DFT results

Task: estimate the PBEsol result for tetragonal La8O8STe3 in P4/mmm.
Answer: formation energy -3.10 eV per atom

Task: estimate the HSE06@PBE result for tetragonal MoWO6 in P4mm.
Answer: calculated smallest direct gap 1.785 eV

Task: estimate the PBE result for rhombohedral InGaPAs in R3m (-0.5% biaxial strain in the (0001) plane).
Answer: calculated band gap 0.17 eV

Q: What does GFN1-xTB (tight binding) give for orthorhombic Ga2AlAs3 in Imm2 (+1% biaxial strain in the (001) plane) (remark: without LO-TO splitting)?
A: The highest zone-center phonon is 318 cm⁻¹.

Q: What does PBE0@PBE give for a sheet of GeBiSbTe4 (+3% biaxial strain in its plane)?
A: The calculated band gap is 1.11 eV.

Task: estimate the PBE result for rhombohedral ZrNb in R-3m.
Answer: density of states within about 0.2 eV of the Fermi level 1.527 states/eV per atom and mean Fermi velocity 4.677 10⁵ m/s

Q: What does PBE give for orthorhombic YFe2CoH6 in Amm2 (remark: doubtful: it includes the strain energy of another functional's geometry)?
A: The formation energy is -0.01 eV per atom.

Task: estimate the PET-OMat-S (machine-learned potential) result for tetragonal Co3Au3Sb2 in P4mm.
Answer: formation energy 0.16 eV per atom

Q: What does PBE give for rhombohedral BiFeO3 in R3c (at 5 GPa)?
A: The change in volume is -4.561 %.

Q: What does SevenNet-0 (machine-learned potential) give for monoclinic Pt2PdNiSi4 in Pm?
A: The bulk modulus is 151 GPa.

Q: What does r2SCAN give for HfSnSe4 in Imma (on the lattice of HfSnS4)?
A: The lowest optical phonon at the zone centre (negative if imaginary) is 24.51 cm⁻¹.

Q: What does PBEsol give for monoclinic ScInN2 in C2/m (+2% biaxial strain in the (001) plane)?
A: The energy relative to the unstrained cell is 11.46 meV/atom and the mean in-plane stress, positive in tension is 7.739 GPa.

Task: estimate the LDA+U result for orthorhombic Pb3ZrTi2O9 in Cmmm.
Answer: calculated smallest direct gap 2.465 eV

Task: estimate the optB88-vdW result for SnGe4Pb in C2.
Answer: formation energy 0.20 eV per atom

Task: estimate the PET-OMat-S (machine-learned potential) result for orthorhombic Fe2CoNi in Cmcm.
Answer: bulk modulus 179 GPa

When Hf0.5Zr0.5O2 (alloy, mixed orthorhombic/tetragonal) is measured, the static permittivity is 61 (298 K, 10 nm ALD film, oxygen-deficient (0.1 s ozone dose), 1 kHz, zero bias, small-signal capacitance).
Q: What does PBEsol give for orthorhombic HfZrO4 in Cmmm (-1% biaxial strain in the (001) plane)?
A: The static dielectric constant is 29.7.

Task: estimate the PBE result for trigonal Y3Sc2InN6 in P3m1 (+0.5% biaxial strain in the (0001) plane).
Answer: electron effective mass 0.32 electron masses

Q: What does PET-OMAD-S (machine-learned potential) give for a sheet of WNbSTe3?
A: The mean in-plane Young's modulus of the sheet is 67.92 N/m.

Experimentally, Nb2O5 (phase not stated) has a band gap of 3.4 eV (approximate).
Q: What does PBE0@PBE give for orthorhombic Nb2O5 in Pmmn?
A: The calculated band gap is 4.87 eV.

Q: What does r2SCAN give for monoclinic Ag3Fe3CrO8 in C2/m?
A: The magnetic moment is 0.12 μB per atom.

In the lab, unstrained PdSe2 (Pbca) shows a volume of 21.20 Å³/atom (diffraction).
Task: estimate the PBE result for cubic PdSe2 in Pa-3 (+1.6% biaxial strain in the (111) plane).
Answer: volume 20.8 Å³ per atom

Q: What does PET-OMat-S (machine-learned potential) give for orthorhombic AuCdSi8 in Cmmm (remark: doubtful: it relaxed to a cell whose proportions differ from the given one's by over 8%)?
A: The shear modulus (Hill average) is 25.38 GPa and the Young's modulus (Hill average) is 69.06 GPa.

Q: What does PBEsol give for monoclinic Ni3Cu5 in Cm (+0.75% biaxial strain in the (001) plane)?
A: The longest distance from Cu to its first shell of neighbours is 2.531 Å and the strain normal to the (001) plane is -0.831 %.

Q: What does PBE give for hexagonal GdHgPb in P63/mmc?
A: The formation energy is -0.34 eV per atom.

As measured, unstrained CoAl2O4 (spinel, Fd-3m) has an ordered moment of 2.4 μB (powder, for Co, 1.6 K, zero-field 59Co NMR with measured hyperfine coupling).
Task: estimate the PBEsol result for CoAl2O4 in Fd-3m (on the lattice of CoNi2O4).
Answer: largest spin moment on one atom 2.318 μB

Q: What does PET-OMat-S (machine-learned potential) give for orthorhombic YV2CoH6 in Amm2 (remark: without LO-TO splitting)?
A: The highest zone-center phonon is 1987 cm⁻¹.

Task: estimate the PET-OMat-S (machine-learned potential) result for HgCdSTe in R3m.
Answer: bulk modulus 41 GPa

Task: estimate the PET-OMAD-S (machine-learned potential) result for monoclinic Hf3CN2 in P2/m.
Answer: shear modulus (Hill average) 167.9 GPa, Young's modulus (Hill average) 412.1 GPa, Poisson's ratio (Hill average) 0.227, longitudinal speed of sound in a polycrystal 5.897 km/s, transverse speed of sound in a polycrystal 3.505 km/s and elastic Debye temperature 509.7 K

Q: What does PBEsol give for TaVO5 in P2/m (+3% biaxial strain in the (001) plane)?
A: The energy relative to the unstrained cell is 4.100 meV/atom and the mean in-plane stress, positive in tension is 1.554 GPa.

Q: What does Stillinger-Weber (force field) give for HgZn3S4 in P3m1 (-2% biaxial strain in the (10-10) plane)?
A: The energy relative to the unstrained cell is 6.483 meV/atom and the mean in-plane stress, positive in tension is -2.539 GPa.

Q: What does PBE+D3(BJ) give for GaAl2 in P-3m1?
A: The formation energy is 0.01 eV per atom.

Q: What does revPBE give for KZnP in P63/mmc?
A: The lowest optical phonon at the zone centre (negative if imaginary) is 48.79 cm⁻¹.